Simulation summary

PBEsol gives Y(i)^× in ScSe2Y (P4/mmm) (32-atom cell) (remark: doubtful: a label or description may not fit the structure that was computed) a density of states within about 0.4 eV of the Fermi energy of 0.510 states/eV per atom.
mTASK predicts that a sheet of Sn2Se3 (R-3m) (3 layers) has a work function Φ of 4.82 eV.
PET-OMAD-S (machine-learned potential) predicts that AlGa2InP3Sb (Pm) has an E_f of -0.25 eV/atom.
PET-OMat-S (machine-learned potential) gives MgSb2Zr(10-10) (P-3m1) (7.1 Å film) a surface energy of 0.67 J/m².
PBEsol predicts that Cs3Se2Te2(1 1 0) (P-1) (13.1 Å film) has a ⟨dNN⟩ of 2.977 angstrom, a geometric slab thickness excluding atomic radii of 10.88 angstrom and a shortest interatomic distance of 2.389 angstrom.
PBEsol gives P(N) (site 1 of 4) in ordered Sc0.875Al0.125N (Pmmm) (1 in 16) a substitution energy of 3.11 eV.
LDA gives V(Ni)^× (next to 5 Si and 3 Ti) in CoNi2Si4Ti2 (P3m1) (36-atom cell) a density of states within about 0.4 eV of the Fermi energy of 0.394 states/eV per atom.
HSE06 predicts that InRh4Sn6(0 0 1) (I-42m) (9.7 Å film) has a calculated VBM–CBM gap of 0.00 eV.
PBEsol predicts that Ni3PtSi4Ta4 (P-43m) has an E_f of -0.36 eV/atom.
When Ge2OS6Sr2Zn (P-421m) is measured, the volume is 22.92 Å³/atom (293 K, diffraction). vdW-DF3-opt2 predicts that melilite-type Ge2OS6Sr2Zn has a mean atomic volume of 22.7 Å3/atom.
HSE06 predicts that a (001)-cut slab of Ba2CuO8P2 (about 13 Å thick) (remark: not the ground state) has a magnetic moment of 0.08 μB per atom.
v2-sregTM gives V(Ti)^× in Al2AuTi (P4/mmm) (32-atom cell) a density of states within about 0.4 eV of the Fermi energy of 0.493 states/eV per atom.